1. orthorhombic Zr2Ag (Immm): DFT (PBEsol) cell volume per atom 20.6 Å³/atom [measured: Zr2Ag (I4/mmm): volume 21.08 Å³/atom (diffraction)]